Compound & Symmetry & System & Functional & Calculated energy band gap [eV] & experiment \\
\hline
YSc2AlN4 & Pmm2 & - & GGA-PBEsol & 0.25 & - \\
BiSb (bismuth antimonide) & P2/m, No. 10 & +4.5% shear strain between [001] and [010] & mBJ & 0.00 & - \\
Ga3BAs4 & P-43m, No. 215 & - & PBE0 & 1.87 & - \\
Cd6S5Se & Cm & +3% biaxial strain in the (001) plane & GLLB-SC & 2.04 & - \\
Co2InSb & C2/m, No. 12 & -3% biaxial strain in the (100) plane & vdW-DF-C09 & 0.00 & - \\
K2NiO2 & I4/mmm, No. 139 & -3% biaxial strain in the (001) plane & HSE & 3.48 & - \\
Li2SbBiO6 & R3, No. 146 & - & HSE & 3.22 & - \\
Li4OI2 & - & sheet & HSE & 5.43 & - \\
Ti4CN3 & C2/m & +0.8% uniaxial strain along [100] & LAK & 0.00 & - \\
TaSi5C5Sn & P3m1, No. 156 & - & DFT-LDA & 0.00 & - \\
stishovite (SiO2) & P42/mnm & at 9 GPa & GGA-PBE & 5.55 & SiO2 (P42/mnm) at ambient pressure: optical gap = 8.75 eV (single crystal, 290 K, optical absorption threshold) \\
CaGe2O5 & P-1, No. 2 & - & HSE06@PBE & 4.13 & - \\
1T-molybdenum(IV) telluride & - & - & WC & 0.00 & MoTe2 (2H): band gap = 1.0 eV (bulk, approximate value) \\
Nb2O5 (diniobium pentoxide) & Pmm2, No. 25 & - & GLLB-SC & 3.43 & Nb2O5 (U3O8 type): band gap = 3.3 eV \\
2H-carborundum & P6_3mc, No. 186 & +3% biaxial strain in the (0001) plane & GW (G₀W₀@PBE) & 3.19 & unstrained SiC (2H, P63mc): band gap = 3.2 eV \\
thortveitite-type magnesium diarsenate & C2/m, No. 12 & - & WC & 2.87 & - \\
IrNiSi4 & R-3m & on the lattice of CoNiSi4 & GGA-PBEsol & 0.00 & - \\
BiScSTe2 & R3m & - & GW (G₀W₀@PBE) & 0.90 & - \\
PbSnO3 & Pm-3m & on the lattice of PbTiO3 & r2SCAN+rVV10 & 3.47 & unstrained PbSnO3 (Fd-3m): band gap = 2.8 eV (powder, UV-vis diffuse reflectance) \\
zinc-blende cadmium(II) selenide & - & at 4 GPa & PBEsol+D3(BJ) & 0.85 & CdSe (zincblende, F-43m) at ambient pressure: band gap = 1.7 eV (300 K) \\
GaAl3As4 & Pm & +1.5% shear strain between [001] and [100] & GGA-PBE & 1.03 & unstrained Ga0.25Al0.75As (alloy, F-43m): band gap = 2.0 eV (300 K, indirect, Schottky barrier photoresponse) \\
KScSn2O6 & Amm2 & - & r²SCAN & 1.51 & - \\
monoclinic caustic soda & P2_1/m, No. 11 & +2% biaxial strain in the (001) plane & GGA-PBEsol & 2.93 & - \\
GaAlBAs3 & P3m1 & +1.6% biaxial strain in the (0001) plane & DFT-LDA & 0.23 & - \\